First-principles data

scandium tungsten rhenium boride (ScW<sub>3</sub>Re<sub>2</sub>B<sub>4</sub>) (space group P4<sub>2</sub>/mmc)
functional: r2SCAN
computed bandgap: 0.00 eV

Fe<sub>2</sub>OBr<sub>4</sub> (space group C2/m)
functional: r2SCAN+U+rVV10
volume per atom: 30.2 Å^3/atom

europium copper iron oxide (EuCu<sub>3</sub>Fe<sub>4</sub>O<sub>12</sub>) (space group Im-3)
functional: r2SCAN
volume per atom: 9.7 Å^3/atom
experiment: volume = 10.02 Å³/atom (100 K, diffraction)

PNH3I3 (space group P1)
functional: optB86b-vdW
ΔE<sub>f</sub>: -0.18 eV per atom

K<sub>3</sub>BAs<sub>2</sub> (space group Immm)
functional: HSE06
computed E<sub>g</sub>^dir: 2.36 eV

matlockite-type CaHCl
functional: AFQMC on cohesion (with the RPA's size correction)
auxiliary-field QMC cohesive energy E<sub>coh</sub>: 3.59 eV per atom
fraction of the cohesive energy due to electron correlation: 24 %

BeCO<sub>3</sub>·H<sub>2</sub>O (space group Cc)
functional: DD-r2SCANH
E<sub>g</sub>^dir − E<sub>g</sub> (DD-r2SCANH): 0.15 eV

Ta-Ni-Ga compound TaNi<sub>3</sub>Ga<sub>2</sub> (space group P-3m1)
functional: r2SCAN
ΔE<sub>f</sub>: -0.32 eV per atom

LuCo3Cu2 (space group P6/mmm), double counting: fixed, kelvin: 600
functional: PBEsol+DMFT at 600 K with a fixed double counting, paramagnetic
DMFT gap in the paramagnetic phase: 0.0 eV
mass enhancement m*/m from DFT+DMFT: 2.4
γ<sub>DMFT</sub> per f.u.: 101.3 mJ/(mol K²)
maximum persistent local moment μ<sub>loc</sub> (one Cartesian component, paramagnetic DMFT): 0.8 μ_B
highest DMFT-calculated instantaneous local moment along the quantization axis: 1.57 μ_B

Ti2Cu2Sn (space group P4/mbm)
functional: r2SCAN
compression modulus: 133 GPa

potassium iron oxide (KFe<sub>4</sub>O<sub>7</sub>) (space group P312)
functional: r2SCAN
ρ: 4.05 g/cm^3
formation energy with respect to competing phases: -22 meV/atom
atomisation energy per atom: 4.97 eV per atom
density of states at the Fermi energy: 0.26 per eV per atom

cobalt iron oxide (Co<sub>3</sub>FeO<sub>4</sub>) (space group P2<sub>1</sub>)
functional: r2SCAN+U
volume per atom: 12.1 Å^3/atom